DFT results

| crystal | symmetry | system | theory | theoretical band gap [eV] | lab value |
|---|---|---|---|---|---|
| WVS3Te | P3m1 | - | SCAN+rVV10 | 0.0 | - |
| In2AgSc3 | P4/mmm | - | LAK | 0.0 | - |
| ordered Mg0.5Zn0.5S | Cm | - | GW (G0W0 from PBE) | 4.1 | - |
| LaScGa2 | Cmmm | - | DFT-HSE06 | 0.0 | - |
| Cu3AsTe2Se2 | C2 | - | MS1 | 0.0 | - |
| CaNaSb | F-43m | - | DFT-HSE06 | 2.2 | - |
| AlB4N5 | I-4 | at 2 GPa | PBEsol+D3 | 3.8 | - |
| AgGe2SiP4 | Fmm2 | - | PBEsol+D3 | 0.0 | - |
| BiBaNa | P4/nmm | - | B3PW91 | 1.2 | - |
| KRbMg3GeP4 | P2 | -1.2% uniaxial strain along [001] | mBJ | 1.7 | - |
| ZrNiCu4 | F-43m | - | DFT-PBEsol | 0.0 | - |
| MnCoZn4 | P4/mmm | -3% uniaxial strain along [100] | DFT-HSE06 | 0.0 | - |
| ordered YSc0.5In0.5N2 | P4mm | +2% (001) biaxial strain | DFT-HSE06 | 1.5 | - |
| InCuCs2Cl6 | Fm-3m | - | DFT-HSE06 | 1.5 | - |
| Rb2LiIrBr6 | P-3m1 | +1.2% biaxial strain in the (11-20) plane | RS-DDH | 4.3 | - |
| RuV3N | Pm-3m | - | HSE12s | 0.0 | - |
| ordered Ti2Si0.5Sn0.5 | C2/m | using the Ti4AlSn cell parameters | DFT-PBEsol | 0.0 | - |
| ordered Sr0.5Ca0.5O | P4/nmm | SL with (m, n) = (4, 4) | revTPSS | 3.4 | - |
| Ga2AlAg3S6 | P31m | - | rev-vdW-DF2 | 1.0 | - |
| Ga2Ag3Ca | P6/mmm | - | DFT-HSE06 | 0.0 | - |
| ordered Mg0.2Hg0.8S0.8Se0.2 | R3m | - | HISS | 1.2 | - |
| ordered AlP0.5Sb0.5 | P3m1 | - | DFT-HSE06 | 0.9 | - |
| ordered Mg0.6Zn0.4O | C2/m | +1.5% (010) biaxial strain | DFT-HSE06 | 4.2 | - |
| ordered Ga0.25Al0.75N | Pm | - | r²SCANh | 4.9 | Ga0.25Al0.75N (alloy, wurtzite, P63mc): band gap 5.25 eV (film, 300 K, deep-UV photoluminescence) |